Simulation summary

- LaOBr, (101) slab, ~14 Å thick, outermost La replaced by Sb: HSE06 EA 2.8 eV
- YCuO3(100) surface (Pnma), 9.3 Å thick: PBEsol EA 5.7 eV
- MgZrO3(10-11) surface (R-3), 8.8 Å thick: PBEsol EA 2.6 eV
- Ga2O3(100) surface (Pbcn), 11.0 Å thick: PBEsol EA 4.4 eV [expt.: Ga2O3 (C2/m): electron affinity 4 eV (single crystal, (100) face, photoemission spectroscopy)]
- GaAl3N2P2(010) surface (Cm), 3.5 Å thick: HSE06 EA 2.8 eV
- InGaSTe, neutral Te-site vacancy in a sheet, 36-atom simulation cell: HSE06 (remark: doubtful) EA 5.0 eV
- Sr2OPo(001) surface (P4/nmm), 9.5 Å thick: PBEsol EA 2.2 eV
- Sb2STe2 (P2/m), sheet, 2 layers: LDA EA 5.0 eV
- ordered InSe0.5S0.5(110) surface (Pmn21), 7.6 Å thick: r2SCAN EA 4.6 eV
- Rb2AgNiF6(110) surface (Fm-3m), 5.9 Å thick: HSE06 EA 4.8 eV
- Rb4KI5 (I4/mmm), (110) surface, 14.5 Å film: r2SCAN EA 1.3 eV
- CaZrO3(010) surface (Cmcm), 15.5 Å thick: LDA EA 1.5 eV
- LiO2(001) surface (Pbca), 11.0 Å thick: r2SCAN EA 4.7 eV
- Sr5N2S2(010) surface (C2/m), 4.9 Å thick: LDA EA 1.7 eV
- ordered Rb0.5Li0.5Cl(100) surface (P4/nmm), 7.1 Å thick: HSE12s EA 1.3 eV
- TiGeO4, (100) slab, about 9 Å thick, orientation given in the ordered crystal's axes, with tin in place of the outermost titanium: r2SCAN EA 4.6 eV
- Mg2SeI2, two-dimensional structure: N12-SX EA 3.0 eV
- ceria (CeO2), (111)-oriented surface, 15.6 Å thick: r2SCAN+SOC EA 4.5 eV [expt.: CeO2 (Fm-3m): electron affinity 4 eV (from conduction band minimum versus vacuum)]
- ZrSnO4(100) surface (I-4m2), 4.0 Å thick: LDA EA 5.1 eV
- RbHg2InTe4(010) surface (I222), 4.4 Å thick: rev-vdW-DF2 EA 3.4 eV
- MgTe (R-3m), sheet, 1 layer: HSE06+D3 EA 2.8 eV
- Bi2O3(010) surface (Pbcn), 5.2 Å thick: PBEsol EA 2.2 eV
- Cs2GeBr6(110) surface (Fm-3m), 15.1 Å thick: PBEsol EA 5.4 eV
- BaCaBiBr(10-11) surface (R-3m), 9.0 Å thick: HISS EA 1.9 eV
- SnS(110) surface (I4/m), 11.8 Å thick: r2SCAN EA 3.9 eV [expt.: SnS (Pnma): electron affinity 3.65 eV (single crystal, 300 K, XPS and IPES)]
- NaFeO6I (P312), (11-20) surface, 10.0 Å film: vdW-DF2 (remark: doubtful) EA 6.8 eV
- BeZnS2(100) surface (Pna21), 15.5 Å thick: r2SCAN+D3(BJ) EA 2.7 eV
- NbOBr2, In substituting for Nb in a sheet, 1 in every 8 substituted: LDA EA 5.4 eV
- HgS(001) surface (P42/mnm), 12.5 Å thick: PBEsol EA 5.2 eV
- Y2ScN3(11-20) surface (P-3m1), 6.7 Å thick: HSE06 EA 1.6 eV
- Ba2CdZnO2S2(11-20) surface (P3m1), 4.1 Å thick: PBEsol EA 1.9 eV
- SnSe(110) surface (I4/mmm), 12.1 Å thick: mBEEF EA 4.2 eV [expt.: SnSe (orthorhombic (GeS-type, Pnma)): electron affinity 4.03 eV ((100) face, photoemission plus optical absorption)]